First-principles data

Compound & Symmetry & System & Functional & Result & measured \\
\hline
Cu2MgGeSe4 & I-4 & - & B3PW91 & theoretical Eg^dir 1.677 eV & - \\
orthorhombic Lu₃NbO₇ (lutetium niobium oxide) & No. 63 & at the lattice parameters of La₃NbO₇ & hybrid DFT (HSE06) & theoretical Eg^dir 4.269 eV; direction-averaged hole mass mh (harmonic mean) 1.653 m₀ & unstrained Lu3NbO7 (alloy, Fm-3m): band gap = 3.8 eV (absorption edge in optical transmission) \\